First-principles data

* ordered Hf$_{0.5}$Ti$_{0.5}$O$_{2}$ in I$\bar{4}$m2, Nb incorporated on the Ti sublattice (Nb$_{Ti}$), 1 in 5: HSE06 calculated width of the largest electronic gap close to E$_{F}$ 3.505 eV, calculated HOMO-LUMO gap 0.000 eV [experimental value: Hf0.5Ti0.5O2 (orthorhombic, Pbcn): optical gap = 3.42 eV (film, annealed, indirect allowed transition, XPS Hf:Ti 0.38:0.62, optical absorption)]
* LaBa$_{2}$SbO$_{6}$ in R$\bar{3}$: B3LYP calculated width of the largest electronic gap close to E$_{F}$ 5.807 eV, calculated HOMO-LUMO gap 5.807 eV
* InAlGaScO$_{6}$ in R3: HSEsol calculated width of the largest electronic gap close to E$_{F}$ 4.986 eV, calculated HOMO-LUMO gap 4.986 eV
* Ga2InN3 in R3, As substituting for N (site 1 of 4), 1 in 12: HSE06@PBE calculated width of the largest electronic gap close to E$_{F}$ 1.571 eV, calculated HOMO-LUMO gap 1.571 eV
* wurtzite ZnS in P63mc, Br substituting for S, under -0.5% of biaxial strain in the (0001) plane, 25% Br: PBE calculated width of the largest electronic gap close to E$_{F}$ 0.641 eV, calculated HOMO-LUMO gap 0.000 eV [experimental value: undoped ZnS (2H, P63mc): band gap = 3.91 eV (2 K, gap at Gamma)]
* LuTlSe2 in R-3m, P substituting for Se, 7.14% P: mBJ calculated width of the largest electronic gap close to E$_{F}$ 1.648 eV, calculated HOMO-LUMO gap 0.000 eV
* Ga$_{2}$In$_{6}$PAs$_{7}$ in Pm, neutral As antisite on the In site (As$_{In}$) (site 4 of 6), 32-atom cell: HSE06 calculated width of the largest electronic gap close to E$_{F}$ 0.411 eV, calculated HOMO-LUMO gap 0.411 eV
* disilicon dinitride oxide in Cmc2$_{1}$, P incorporated on the O sublattice (P$_{O}$), 25% P: HSE06@PBE calculated width of the largest electronic gap close to E$_{F}$ 3.123 eV, calculated HOMO-LUMO gap 1.964 eV, total magnetization of the cell 1 μ_B, maximum local spin moment 0.295 μ_B
* ordered Ga$_{0.5}$Al$_{0.5}$N in P3m1, neutral Al antisite on the Ga site (Al$_{Ga}$), 36-atom cell: HSE06@PBE calculated width of the largest electronic gap close to E$_{F}$ 4.343 eV, calculated HOMO-LUMO gap 4.343 eV
* AlGaO$_{3}$ in Cm: PBE0@PBE calculated width of the largest electronic gap close to E$_{F}$ 5.725 eV, calculated HOMO-LUMO gap 5.725 eV [experimental value: AlGaO3 (alloy, R-3c): band gap = 6.45 eV (film, XPS energy-loss onset)]
* AlSe in C2/m: LDA calculated width of the largest electronic gap close to E$_{F}$ 1.103 eV, calculated HOMO-LUMO gap 1.103 eV
* BiSb$_{3}$SeTe$_{5}$ in Cm, neutral Te-site vacancy (V$_{Te}$) (site 4 of 5), 30-atom cell: r2SCAN0 calculated width of the largest electronic gap close to E$_{F}$ 0.946 eV, calculated HOMO-LUMO gap 0.946 eV